Calculated properties

Calculations on BiMgLi in P4/nmm with optB88-vdW yield a bulk modulus of 35 GPa.
Measurements on Co (Fm-3m) find a bulk modulus of 187 GPa (fcc). With GGA-PBE, we obtain for Co in Fm-3m a bulk modulus of 215 GPa.
Calculations on GaInAl2O6 in R3 with GGA-PBEsol yield a bulk modulus of 211 GPa.
Calculations on Ti2NbTa3C6 in C2 with MACE-MPA-0 (machine-learned potential) yield a bulk modulus of 328 GPa.
Calculations on HfTiV2O8 in Pm with PET-OMat-S (machine-learned potential) yield a bulk modulus of 65 GPa.
As measured, Ag (Fm-3m) has a bulk modulus of 101 GPa. Calculations on Ag with rev-vdW-DF2 yield a bulk modulus of 105 GPa.
Calculations on GaIn2P3 in Cm with MACE-MPA-0 (machine-learned potential) yield a bulk modulus of 68 GPa.
With GGA-PBEsol, we obtain for InBa2SbO6 in P4/mmm a bulk modulus of 136 GPa.
With MACE-MPA-0 (machine-learned potential), we obtain for InScO3 in Cm a bulk modulus of 139 GPa.
With PET-MAD-S 1.6 (machine-learned potential), we obtain for Tl2BrCl in P4/mmm a bulk modulus of 22 GPa.
With MACE-MPA-0 (machine-learned potential), we obtain for Ir3RhO8 in Cmmm a bulk modulus of 240 GPa.
Calculations on 2H-NbTe2 in P6_3/mmc with vdW-DF-C09 yield a bulk modulus of 47 GPa.
Calculations on TaScY2O7 in Cmmm with MACE-MPA-0 (machine-learned potential) yield a bulk modulus of 152 GPa.
Measurements on C (diamond, Fd-3m) find a bulk modulus of 442 GPa (ultrasonic measurement). Calculations on rhombohedral graphite (C) in R-3m (started as R-3m (form 1)) with rev-vdW-DF2 yield a bulk modulus of 160 GPa.
Calculations on PbZn2SSe2 in P-3m1 with PET-OMAD-S (machine-learned potential) yield a bulk modulus of 70 GPa.
Calculations on MoSeTe in P6_3mc with MACE-MPA-0+D3(BJ) (machine-learned potential) yield a bulk modulus of 49 GPa.
Calculations on SnAl4Cu4Pd in Cm with PET-OMat-S (machine-learned potential) yield a bulk modulus of 104 GPa.
When MgO (Fm-3m) is measured, the bulk modulus is 160 GPa (cubic). Calculations on MgO with GGA-PBE yield a bulk modulus of 152 GPa.
Calculations on B2 LaMg in Pm-3m with GGA-PBE yield a bulk modulus of 35 GPa.
Calculations on VMoW2S8 in Pmm2 with GFN1-xTB (tight binding) yield a bulk modulus of 52 GPa.
Measurements on unstrained SnRb2Br6 (Fm-3m) find a bulk modulus of 13.3 GPa (Brillouin scattering / ultrasonics). Calculations on cubic SnRb2Br6 (at the lattice parameters of K2SnBr6) with PET-OMat-S+D3(BJ) (machine-learned potential) yield a bulk modulus of 17 GPa.
Calculations on Ga2AuLi in Fm-3m (at the lattice parameters of LiIrGa2) with r²SCAN yield a bulk modulus of 161 GPa.
With WC, we obtain for SnMgN2 in R-3m a bulk modulus of 158 GPa.
Calculations on Al2AsBi in P-4m2 with GGA-PBEsol yield a bulk modulus of 54 GPa.
Calculations on TiSi2C3 in Cmc2_1 with GGA-PBEsol yield a bulk modulus of 198 GPa.
Calculations on NiPtSi in F-43m with GGA-PBEsol yield a bulk modulus of 209 GPa.
Calculations on Ti3TaSi4 in Pmmm with GGA-PBEsol yield a bulk modulus of 151 GPa.
With GGA-PBEsol, we obtain for Al5InP6 in P3m1 a bulk modulus of 83 GPa.
When GaN (P63mc) is measured, the bulk modulus is 207 GPa (wurtzite, single crystal, X-ray diffraction). Calculations on GaN with MACE-MPA-0 (machine-learned potential) yield a bulk modulus of 155 GPa.
With PET-OMat-S (machine-learned potential), we obtain for ReFeS4 in P2/m a bulk modulus of 142 GPa.
Calculations on NiPtIr2Ge4 in Pm with SevenNet-0 (machine-learned potential) yield a bulk modulus of 136 GPa.
Calculations on K3IBr2 in P-3m1 with GGA-PBE yield a bulk modulus of 12 GPa.